Computed values

Crystal; Space group; System; Theory; Remark; Result; experimental value
GeInSbSe4; I-4m2; -; PET-OMat-S (machine-learned potential); -; average volume per atom 26 Å³ per atom; -
Ta3Ti5Si8; Pmm2; -; PET-OMat-S (machine-learned potential); -; "G_H 51.66 GPa; E_Hill 137.2 GPa"; -
YNbCS; R3m; -; r2SCAN; -; "average DOS within approximately ±0.2 eV of the Fermi level 0.246 states/eV per atom; mean carrier speed at the Fermi energy 3.187 10⁵ m/s"; -
PbHgZnS3; P3m1; -; PBEsol; doubtful; electron effective mass 0.16 m_e; -
NbSeI2; -; 2D form; HSE06; -; electron affinity χ 4.4 eV; -
Pd2Co3; I4/mmm; -; PBE; -; "spin polarisation of the electronic states near the Fermi level -70.13 %; maximum spin magnetic moment on a single atom 1.882 Bohr magnetons"; -
rock-salt SnSe; Fm-3m; +1.5% biaxial strain in the (001) plane; LDA; -; average volume per atom 26 Å³ per atom; unstrained SnSe (Fm-3m): volume = 27.27 Å³/atom (diffraction)
FeGa2Te4; P-42m; at 6 GPa; HSE06; -; total magnetic moment per atom 0.0 Bohr magnetons per atom; -